Computed values

Experiment gives ZrN (Fm-3m) a shear modulus of 160 GPa, a Young's modulus of 510 GPa (fcc), a C11 of 471 GPa (rock salt) and a C12 of 88 GPa (295 K, neutron scattering). DFT (PBE) predicts that rocksalt ZrN has an average DOS within approximately ±0.2 eV of the Fermi level of 0.342 states/eV per atom, an average Fermi velocity of 9.989 10⁵ m/s, a G$_{Hill}$ of 148.6 GPa, a Hill Young's modulus E$_H$ of 372.1 GPa, a C$_{11}$ of 532.8 GPa and a C$_{12}$ of 108.8 GPa. DFT-LDA gives NiZrSi$_2$ (space group Pmn2$_1$, orthorhombic) ((001) biaxial strain, ε = -0.5%) an average DOS within approximately ±0.2 eV of the Fermi level of 0.289 states/eV per atom. AM05 predicts that NbBiSr$_2$O$_6$ (space group P4/mmm, tetragonal) has an average DOS within approximately ±0.2 eV of the Fermi level of 0.126 states/eV per atom. DFT (PBEsol) gives Ni$_2$SrGe$_2$ (space group I4/mmm, tetragonal) an average DOS within approximately ±0.2 eV of the Fermi level of 0.633 states/eV per atom, a ħω_p (directional average) of 5.187 eV, a Drude ħω_p (ab-plane component) of 5.298 eV, a free-carrier plasma energy in the c direction of 4.956 eV, a mean ρ$_0$ × λ over crystal directions of 9.943 10⁻¹⁶ Ω m² and a ρλ perpendicular to the c-axis of 9.084 10⁻¹⁶ Ω m². DFT-LDA predicts that Sc3In2Ga3 (space group P-6m2) (-1% uniaxial strain along [0001]) has an average DOS within approximately ±0.2 eV of the Fermi level of 0.843 states/eV per atom, an elastic strain energy of 0.649 meV/atom and a uniaxial normal stress (compression negative) of -1.211 GPa. DFT (PBEsol) predicts that Hf3P2S3 (space group P-62m) (-4.5% biaxial strain in the (0001) plane) has an average DOS within approximately ±0.2 eV of the Fermi level of 0.169 states/eV per atom. DFT (PBEsol) predicts that TaCu (space group R-3m) (+1.5% biaxial strain in the (0001) plane) has an average DOS within approximately ±0.2 eV of the Fermi level of 0.761 states/eV per atom, an average Fermi velocity of 5.189 10⁵ m/s and a mean in-plane stress σ$_∥$ (positive = tensile) of 5.103 GPa. PBE+U predicts that CuSr$_2$SbO$_6$ (space group Fm$\bar{3}$m, cubic) has an average DOS within approximately ±0.2 eV of the Fermi level of 0.349 states/eV per atom and a largest local spin magnetic moment μ$_{spin}$ of 0.000 μ_B. rVV10 predicts that Ni$_4$GeSi$_3$ (space group R3, rhombohedral) has an average DOS within approximately ±0.2 eV of the Fermi level of 0.354 states/eV per atom. optB88-vdW predicts that Sn$_4$AgAuPd$_4$ (space group Pm, monoclinic) (applied [100]–[010] shear of +4.5%) has an average DOS within approximately ±0.2 eV of the Fermi level of 0.344 states/eV per atom. LDA (VWN) gives In2AuSb3 (space group P-3m1) an average DOS within approximately ±0.2 eV of the Fermi level of 0.540 states/eV per atom. PBE+rVV10L gives CrHf$_2$N$_3$ (space group P$\bar{3}$m1, trigonal) ((0001) biaxial strain, ε = +3%) an average DOS within approximately ±0.2 eV of the Fermi level of 0.343 states/eV per atom, a spin polarization around the Fermi energy of -28.63 %, a largest local spin magnetic moment μ$_{spin}$ of 1.687 μ_B, an elastic strain energy of 26.03 meV/atom and a mean in-plane stress σ$_∥$ (positive = tensile) of 12.60 GPa. DFT-LDA predicts that AlCdZr$_4$C$_2$ (space group P$\bar{6}$m2, hexagonal) ((0001) biaxial strain, ε = -1.5%) has an average DOS within approximately ±0.2 eV of the Fermi level of 0.599 states/eV per atom. DFT (PBEsol) predicts that BAlAsSb (space group P3m1, trigonal) has an average DOS within approximately ±0.2 eV of the Fermi level of 0.239 states/eV per atom and an average Fermi velocity of 5.601 10⁵ m/s. DFT (PBEsol) predicts that Ge$_3$Pb$_2$C$_3$ (space group P3m1, trigonal) has an average DOS within approximately ±0.2 eV of the Fermi level of 0.201 states/eV per atom. DFT (PBE) predicts that HfTi$_2$BaO$_6$ (space group P4/mmm, tetragonal) has an average DOS within approximately ±0.2 eV of the Fermi level of 0.480 states/eV per atom, a G$_{Hill}$ of 59.39 GPa, a Hill Young's modulus E$_H$ of 159.9 GPa, a C$_{11}$ of 283.2 GPa, a C$_{12}$ of 133.5 GPa and a C$_{13}$ of 97.92 GPa. DFT-LDA predicts that SbTaBi$_2$Cl$_2$ (space group P$\bar{6}$m2, hexagonal) has an average DOS within approximately ±0.2 eV of the Fermi level of 0.462 states/eV per atom. DFT (PBE) predicts that Al$_6$TaTi (space group P4/mmm, tetragonal) has an average DOS within approximately ±0.2 eV of the Fermi level of 0.281 states/eV per atom. DFT (PBEsol) gives SbTaP2I2 (space group P-6m2) (on the lattice of SbTaAs2I2) an average DOS within approximately ±0.2 eV of the Fermi level of 0.503 states/eV per atom. MS2 gives NiFe$_2$Si (space group F$\bar{4}$3m, cubic) an average DOS within approximately ±0.2 eV of the Fermi level of 0.520 states/eV per atom, an average Fermi velocity of 4.430 10⁵ m/s, a spin polarization around the Fermi energy of -23.07 % and a largest local spin magnetic moment μ$_{spin}$ of 2.643 μ_B. r2SCAN meta-GGA gives Nb$_3$VN$_4$ (space group R$\bar{3}$m, rhombohedral) (8 GPa) an average DOS within approximately ±0.2 eV of the Fermi level of 0.572 states/eV per atom. rSCAN gives Ru$_3$Cu (space group R$\bar{3}$m, rhombohedral) (in the CuAl$_3$ lattice) an average DOS within approximately ±0.2 eV of the Fermi level of 1.056 states/eV per atom. PBE+D3(BJ) gives Hg$_2$PCl (space group P3m1, trigonal) an average DOS within approximately ±0.2 eV of the Fermi level of 0.163 states/eV per atom. revTPSS gives NiCoPd (space group I4mm, tetragonal) an average DOS within approximately ±0.2 eV of the Fermi level of 1.069 states/eV per atom, an average Fermi velocity of 2.385 10⁵ m/s, a spin polarization around the Fermi energy of -76.78 % and a largest local spin magnetic moment μ$_{spin}$ of 1.978 μ_B.